{"compound": "tetragonal InPt2HfSc", "space_group": "P42/mnm", "method": "DFT (r2SCAN)", "theoretical density [g cm⁻³]": 12.70, "E_compound − E_competing phases [meV atom⁻¹]": 7, "cohesive energy [eV/atom]": 5.93, "DOS(EF) [per eV per atom]": 0.58}
{"compound": "orthorhombic MgP2", "space_group": "Pna21", "method": "the RPA on formation and cohesion (on PBEsol's orbitals)", "RPA formation energy [eV/atom]": -0.46, "RPA cohesive energy [eV/atom]": 3.16}
{"compound": "orthorhombic CoHf2", "space_group": "Fddd", "system": "NM calculation", "method": "DFT (PBE)", "elastic shear modulus [GPa]": 15, "Young's modulus (Y) [GPa]": 43}
{"compound": "CaMgCo2O6", "space_group": "C2/c", "method": "DFT (r2SCAN)", "total magnetic moment per atom [μ_B/atom]": 0.00}
{"compound": "triclinic PbCuO4H4", "space_group": "P1", "method": "DFT (r2SCAN)", "E_form [eV/atom]": -0.98}
{"compound": "monoclinic ReRuO4", "space_group": "C2/m", "method": "the learned potential PET-MAD, at its own relaxed structure and not DFT's", "volume V after geometry optimisation with a machine-learned force field [A^3/atom]": 10.61, "MLIP formation energy (MLIP-relaxed structures) [eV/atom]": -1.443, "ML-potential decomposition energy (negative if stable, all structures relaxed with the same potential) [meV atom⁻¹]": 25}
{"compound": "post-perovskite IrCaO3", "method": "r2SCAN+rVV10", "remark": "the magnetic order is undecided", "total magnetic moment per atom [μ_B/atom]": 0.00, "expt.": "saturation moment per atom = 0.008 μB (polycrystal, 5 K, SQUID magnetometry)"}
{"compound": "LiCaP", "space_group": "Pnma", "method": "DFT (PBE)", "average volume per atom [A^3/atom]": 19.1}
{"compound": "orthorhombic Ce3B2N4", "space_group": "Immm", "method": "DFT (PBE)", "E_form [eV/atom]": -1.36}
{"compound": "monoclinic Li6SiS4I2", "space_group": "Cc", "method": "hybrid DFT (HSE06)", "calculated energy gap [eV]": 4.38}
{"compound": "orthorhombic Cu2CsI3", "space_group": "Cmcm", "method": "hybrid DFT (HSE06)", "calculated direct gap Eg^dir [eV]": 3.60}
{"compound": "tetragonal Zn4KAs3", "space_group": "P4/mmm", "method": "r2SCAN+rVV10", "bulk modulus K [GPa]": 41}
{"compound": "orthorhombic BiF3", "space_group": "Ama2", "method": "DFT (r2SCAN)", "ion-clamped dielectric constant (r²SCAN)": 3.31}
{"compound": "cubic RhLiRb2Br6", "space_group": "Fm-3m", "method": "DFT (PBEsol)", "average volume per atom [A^3/atom]": 27.8}
{"compound": "Th2OsSi3", "space_group": "Fmmm", "method": "DFT (r2SCAN)", "total magnetic moment per atom [μ_B/atom]": 0.00}
{"compound": "monoclinic LaNF", "space_group": "C2/m", "method": "r2SCAN+rVV10", "theoretical density [g cm⁻³]": 6.23, "cohesive energy [eV/atom]": 5.96}
{"compound": "rhombohedral PdRh3Si4", "space_group": "R3", "method": "DFT (r2SCAN)", "elastic shear modulus [GPa]": 81, "Young's modulus (Y) [GPa]": 217}
{"compound": "LaSnSb4", "space_group": "P21/m", "method": "DFT (r2SCAN)", "theoretical density [g cm⁻³]": 6.50, "E_compound − E_competing phases [meV atom⁻¹]": 30, "cohesive energy [eV/atom]": 3.39, "DOS(EF) [per eV per atom]": 0.40}
{"compound": "tetragonal InHgPd3Mg", "space_group": "P4/nmm", "method": "DFT (r2SCAN)", "E_form [eV/atom]": -0.55}
{"compound": "orthorhombic TiHfO4", "space_group": "Cmmm", "method": "r2SCANh", "calculated direct gap Eg^dir [eV]": 3.59, "theoretical density [g cm⁻³]": 7.05, "expt.": "TiHfO4 (Pbcn): density = 7.21 g/cm³"}
{"compound": "monoclinic Ca2SrN2", "space_group": "C2/c", "method": "DFT (r2SCAN)", "average volume per atom [A^3/atom]": 19.4}
{"compound": "Mo2CoBe3", "space_group": "P63/mmc", "method": "DFT (r2SCAN)", "highest magnetic moment on any atom [μ_B]": 1.34, "net magnetization [T]": 0.00, "absolute value of the spin polarization at EF [%]": 0.0, "ferromagnetic stabilization energy relative to the lowest competing magnetic order [meV per magnetic atom]": -97}
{"compound": "monoclinic V6O13", "space_group": "C2/m", "method": "r2SCAN+U", "E_form [eV/atom]": -2.40, "expt.": "formation enthalpy = -1062 kcal/mol (298 K)"}
{"compound": "orthorhombic IrTe2Br", "space_group": "Cmcm", "method": "optB86b-vdW", "average volume per atom [A^3/atom]": 27.8}